Simulation summary

tetragonal Pb2GaSbO6 (#123) by PET-OMat-S (machine-learned potential) → C44 69.31 GPa, νH 0.267, longitudinal sound speed in the polycrystalline material 5.273 km s⁻¹, shear sound speed (polycrystalline) 2.973 km s⁻¹, θD from elastic constants 418.2 K
VOBrI, atomically thin sheet, using the NbOBrI cell parameters by GGA-PBE → ⟨dNN⟩ 2.132 Å, thickness between the outermost atoms 3.917 Å, mean distance between the V site and its first-shell neighbors 1.634 Å
orthorhombic MgZn3O4 (#38), uniaxial [001] strain of +2.25% by HSE06@PBE → theoretical bandgap 2.9 eV; vs experiment: MgZn3O4 (alloy, P63mc): band gap = 3.83 eV (film, optical absorption)
ScAl3O6 (Cm) by vdW-DF (remark: doubtful) → average electron effective mass 1.84 m_e